fergusonite lanthanum niobate / r²SCAN / K0: 102 GPa; vs experiment: bulk modulus = 111 GPa
lutetium iron boride (LuFeB4) [Cmmm] / r²SCAN / K0: 208 GPa
LuAlO3 (LuAP) [Pnma] / r²SCAN / K0: 221 GPa
lithium vanadium nitride (LiV3N4) [Cmmm], NSP calculation / r²SCAN / K0: 276 GPa
YbAg2 [Imma] / r²SCAN / K0: 64 GPa
α-gallium(III) oxide / r²SCAN / K0: 235 GPa; vs experiment: bulk modulus = 220 GPa (powder, synchrotron X-ray diffraction in a diamond-anvil cell)
TlBO3 [R-3c] / r²SCAN / K0: 142 GPa
cobalt beryllium boride (Co8Be3B6) [Cmmm], NSP calculation / r²SCAN / K0: 251 GPa
Li4PdCd3 intermetallic [I4/mmm] / r²SCAN / K0: 44 GPa
manganese beryllium boride (Mn8Be3B6) [Cmmm] / r²SCAN / K0: 161 GPa
LiBiO3 (lithium bismuthate) [Pnma] / r²SCAN / K0: 102 GPa
norsethite barium magnesium carbonate [R-3c] / r²SCAN / K0: 75 GPa; vs experiment: bulk modulus = 66.2 GPa (single crystal, single-crystal X-ray diffraction in a diamond-anvil cell)